MACE-MPA-0 (machine-learned potential) predicts that trigonal HfMo₂CN₂ [P-3m1] (remark: without LO-TO splitting) has an ω_max(Γ) of 475 cm-1.

MACE-MPA-0 (machine-learned potential) gives orthorhombic PZT 50/50 [Pmm2] (remark: without LO-TO splitting) an ω_max(Γ) of 739 cm-1.

PBE+D3(BJ) predicts that rock-salt sodium hydride (under biaxial strain of -1% in the (001) plane) (remark: doubtful; without LO-TO splitting) has an ω_max(Γ) of 601 cm-1. Measurements on unstrained NaH (Fm-3m) find a highest zone-centre phonon of 500.3 cm⁻¹ (powder, zone-centre TO phonon).

PBEsol predicts that tetragonal strontium diazenide [I4/mmm] (remark: without LO-TO splitting) has an ω_max(Γ) of 1567 cm-1.

PBEsol predicts that trigonal YScInN₃ [P3m1] (remark: without LO-TO splitting) has an ω_max(Γ) of 587 cm-1.

LDA predicts that CuAu-ordered Ga₂AsSb (under biaxial strain of -1.2% in the (001) plane) (remark: without LO-TO splitting) has an ω_max(Γ) of 250 cm-1.

PET-MAD-S 1.6 (machine-learned potential) gives trigonal CdHgSe₂ [P3m1] (under biaxial strain of -4.5% in the (11-20) plane) (remark: without LO-TO splitting) an ω_max(Γ) of 192 cm-1.

PBE gives trigonal Pt₂Au [P-3m1] (remark: without LO-TO splitting) an ω_max(Γ) of 149 cm-1.

optB88-vdW predicts that hexagonal tungsten dioxide [P6₃/mmc] (remark: without LO-TO splitting) has an ω_max(Γ) of 726 cm-1.

PET-OMat-S (machine-learned potential) predicts that tetragonal KCdSb [P4/nmm] (under biaxial strain of +1% in the (001) plane) (remark: without LO-TO splitting) has an ω_max(Γ) of 132 cm-1.

GFN1-xTB (tight binding) predicts that CuPt-ordered Ga₂PAs [R3m] (under biaxial strain of +2.25% in the (0001) plane, other dimensions fixed) (remark: without LO-TO splitting) has an ω_max(Γ) of 291 cm-1.

LDA gives rhombohedral Sb2Se3 [R-3m] (remark: without LO-TO splitting) an ω_max(Γ) of 207 cm-1. When Sb2Se3 (Pnma) is measured, the highest zone-centre phonon is 213 cm⁻¹ (at 300 K, by Raman spectroscopy, on a single crystal).

PBE gives alpha-NaOH [Cmcm] (-4.5% uniaxial strain along [010], other dimensions held) (remark: without LO-TO splitting) an ω_max(Γ) of 3711 cm-1.

r2SCAN gives orthorhombic Ga₄As₃Sb [Pmm2] (remark: without LO-TO splitting) an ω_max(Γ) of 266 cm-1.

PBEsol predicts that trigonal cadmium metaarsenate [P-31m] (remark: without LO-TO splitting) has an ω_max(Γ) of 723 cm-1.

PBE gives cubic HfGe [Fm-3m] (remark: without LO-TO splitting) an ω_max(Γ) of 217 cm-1.

r2SCAN+rVV10 predicts that trigonal ZrHf₂SSe₅ [P3m1] (ε = +1% along [0001], all other strain components zero) (remark: without LO-TO splitting) has an ω_max(Γ) of 303 cm-1.

rVV10 gives a nanosheet of germanium monosulfide (remark: without LO-TO splitting) an ω_max(Γ) of 319 cm-1.

PET-MAD-S 1.6 (machine-learned potential) predicts that tetragonal Ba₂ZrTiO₆ [P4/mmm] (under biaxial strain of +1% in the (100) plane, other dimensions fixed) (remark: without LO-TO splitting) has an ω_max(Γ) of 658 cm-1.

PBEsol gives orthorhombic SnPbGe₂ [Pmm2] (remark: without LO-TO splitting) an ω_max(Γ) of 220 cm-1.

PBE gives tetragonal ScGaAl₂N₄ [P-42m] (remark: without LO-TO splitting) an ω_max(Γ) of 688 cm-1.

r2SCAN predicts that Ti2CrPt [Fm-3m] (remark: without LO-TO splitting) has an ω_max(Γ) of 282 cm-1.

PET-OMAD-S (machine-learned potential) gives cubic Na₂Mg₃Te₄ [P-43m] (remark: without LO-TO splitting) an ω_max(Γ) of 272 cm-1.

PET-OMat-S+D3(BJ) (machine-learned potential) predicts that orthorhombic Pd₃Nb₂S₈ [Pbam] (remark: without LO-TO splitting) has an ω_max(Γ) of 416 cm-1.

SevenNet-0 (machine-learned potential) gives hexagonal LaH₂F [P6/mmm] (ε = +1.6% along [11-20], all other strain components zero) (remark: without LO-TO splitting) an ω_max(Γ) of 1166 cm-1.

PBE gives CuPt-ordered InGaSb2 [R3m] (-1.6% biaxial strain in the (0001) plane) (remark: without LO-TO splitting) an ω_max(Γ) of 203 cm-1.

WC gives tetragonal CdSc₂S₄ [I-4] (remark: without LO-TO splitting) an ω_max(Γ) of 362 cm-1.

PBE predicts that rhombohedral AgLi₆BiO₆ [R-3m] (remark: without LO-TO splitting) has an ω_max(Γ) of 579 cm-1.

PET-OMat-S (machine-learned potential) predicts that monoclinic In₄Al₂P₃N₃ [Cm] (remark: without LO-TO splitting) has an ω_max(Γ) of 498 cm-1.

PET-OMat-S (machine-learned potential) gives cubic MgDy [Pm-3m] (remark: without LO-TO splitting) an ω_max(Γ) of 212 cm-1.

PBE+D4 gives tetragonal Al₃P₂As [I-4m2] (remark: without LO-TO splitting) an ω_max(Γ) of 448 cm-1.

PBE gives tetragonal Ba₂TiTaO₆ [P4/mmm] ([100], [001] shear strain component = +2.25%) (remark: without LO-TO splitting) an ω_max(Γ) of 584 cm-1.